Simulation summary

Compound  Symmetry  lab value  Functional  Crystallographic density D_x [g/cm^3]  Average distance from each atom to its closest neighbor [Å]  a-axis length [Å]  Mean bond length between the Si site and its 3 nearest neighbours [Å]
BaPtSi  No. 198  a = 6.624 Å (single crystal, 293 K, single-crystal X-ray diffraction)  DFT (PBEsol)  8.200  2.630  6.634  2.380